Simulation summary

| crystal | space group | case | experiment | functional | remark | result |
|---|---|---|---|---|---|---|
| InBN2 | P3m1 | at 4 GPa | - | DFT (PBEsol) | - | unit cell dimension a 3.011 Å; unit-cell parameter c 5.173 Å; density ρ 6.281 g/cm^3; average nearest-neighbour interatomic distance 1.693 Å; In-site bond length averaged over the 4 nearest neighbours 2.066 Å |
| Ta3NbN4O4 | Cm | -2% biaxial strain in the (100) plane | - | DFT (PBEsol) | - | direction-averaged hole mass mh (harmonic mean) 1.105 mₑ |
| ZrMoN2 | P-6m2 | +0.5% biaxial strain in the (0001) plane | - | DFT-LDA | - | density of states within about 0.2 eV of the Fermi energy 0.555 states/eV per atom; average electron speed at the Fermi level 2.741 10⁵ m/s |
| PbCd4Se5 | Imm2 | +0.75% biaxial strain in the (010) plane | - | WC | - | direction-averaged hole mass mh (harmonic mean) 1.719 mₑ |
| BaSrRu2O6 | Fm-3m | - | - | vdW-DF-cx | - | magnetization M 0.29 Bohr magnetons per atom |
| AgAu4Pd | P-6m2 | - | - | DFT (PBEsol) | - | density of states within about 0.2 eV of the Fermi energy 0.340 states/eV per atom |
| La2FeAlO6 | P4/mmm | at 6 GPa | - | DFT (PBE) | doubtful | magnetization M 0.23 Bohr magnetons per atom |
| HfTiSnSiO8 | I-4m2 | - | - | DFT (PBEsol) | - | direction-averaged hole mass mh (harmonic mean) 1.443 mₑ |
| CoNi3Si8 | Cmmm | +1.5% uniaxial strain along [010] | - | DFT-LDA | - | density of states within about 0.4 eV of the Fermi energy 0.206 states/eV per atom |
| RuNb3O8 | Immm | - | - | SCAN | - | density of states within about 0.4 eV of the Fermi energy 0.224 states/eV per atom |
| MgZnAsCl | - | sheet | - | HSE06 hybrid DFT | - | calculated band-gap energy 1.52 eV |
| zinc-blende Si0.5Ge0.5 | - | - | - | Tersoff (force field) | - | Hill shear modulus 56.96 GPa; Young's modulus E in the Hill approximation 140.1 GPa; relative energy vs. the Imm2 polymorph 2.63 meV atom⁻¹; νH 0.230; empirically estimated Vickers hardness 8.601 GPa; longitudinal sound speed in the polycrystalline material 6.424 km/s |
| Ni2AgSn | F-43m | - | - | DFT (PBE) | - | formation energy 0.09 eV atom⁻¹ |
| PbGe | F-43m | - | - | rev-vdW-DF2 | - | cell volume per atom 33.9 Å³/atom |
| MoSiC2 | P3m1 | - | - | DFT-LDA | doubtful: it includes the strain energy of another functional's geometry | formation energy 0.22 eV atom⁻¹ |
| AuPbO2 | P63/mmc | - | - | MS2 | - | density of states within about 0.2 eV of the Fermi energy 0.360 states/eV per atom |
| CaZn3O4 | I-42m | - | - | DFT-LDA | - | effective mass of electrons 0.27 mₑ |
| gallium(II) telluride | - | 2D form, +3% biaxial strain in its plane | - | DFT (PBEsol) | without LO-TO splitting | maximum zone-center phonon frequency (no LO-TO splitting) 279 cm⁻¹ |
| aluminium antimonide | - | - | formation enthalpy -50.2 kJ/mol, or -0.26 eV/atom | r2SCAN meta-GGA | - | formation energy -0.26 eV atom⁻¹ |
| Na3LiBr4 | P-43m | - | - | DFT (PBEsol) | - | lowest ω_opt(Γ) (< 0 if imaginary) 35.32 cm⁻¹; average ε∞ 2.463 |
| NdGa3 | Pm-3m | -1.6% biaxial strain in the (001) plane | - | DFT (PBEsol) | - | cell volume per atom 18.8 Å³/atom |
| Ba2NI | R-3m | - | - | DFT (PBEsol) | - | calculated direct gap Eg,dir 0.993 eV |
| ordered Sn0.25Ge0.125Si0.625 | Pm | +3% biaxial strain in the (100) plane | - | SevenNet-l3i5 (machine-learned potential) | - | energy difference ΔE with respect to the unstrained lattice 16.19 meV atom⁻¹; half-trace of the in-plane stress tensor (compression negative) 3.477 GPa |
| CdI2 | - | sheet, +2% biaxial strain in its plane | - | DFT (PBEsol) | - | average nearest-neighbour interatomic distance 2.991 Å; thickness excluding van der Waals radii 3.333 Å; shortest center-to-vertex distance in the Cd coordination polyhedron 2.991 Å; maximum first-shell bond length around cadmium 2.991 Å |
| cubic Ag2O | Pn-3m | - | volume 17.50 Å³/atom (diffraction) | PET-OMAD-S+D3(BJ) (machine-learned potential) | - | cell volume per atom 16.9 Å³/atom |
| yttrium hafnate pyrochlore | - | at 8 GPa | - | DFT (PBEsol) | - | unit cell dimension a 10.25 Å; density ρ 7.984 g/cm^3; average nearest-neighbour interatomic distance 2.086 Å; shortest center-to-vertex distance in the O coordination polyhedron 2.036 Å; maximum first-shell bond length around oxygen 2.219 Å; dilatation ΔV/V -3.956 % |
| BaPd2Sb2 | P4/mmm | +1% biaxial strain in the (001) plane | - | DFT (PBEsol) | - | perpendicular strain ε⊥ along the (001) normal -0.813 % |
| LiNbO3-type MgTiO3 | R3c | - | MgTiO3 (geikielite (hexagonal), R-3): refractive index 2.19 (mean index) | DFT (PBE) | - | lowest ω_opt(Γ) (< 0 if imaginary) 234.7 cm⁻¹; average ε∞ 5.034; orientationally averaged refractive index in the long-wavelength limit 2.244; birefringence (ne − no) -0.133 |
| rutile NiF2 | P42/mnm | - | band gap 9.0 eV | r2SCAN meta-GGA | - | calculated direct gap Eg,dir 3.362 eV |
| β-mercuric sulfide | - | - | HgS (F-43m): optical gap 0.54 eV (film, absorption edge from transmission and reflection) | AM05+SOC | doubtful: so small a gap may close between the k-points | calculated band-gap energy 0.05 eV |
| Mo2SSe2Te | P3m1 | +1.5% biaxial strain in the (0001) plane | - | WC | - | calculated direct gap Eg,dir 0.576 eV |
| Bi2Sb2S3Te3 | Cm | - | - | PBE+D3(BJ) | - | formation energy -0.24 eV atom⁻¹ |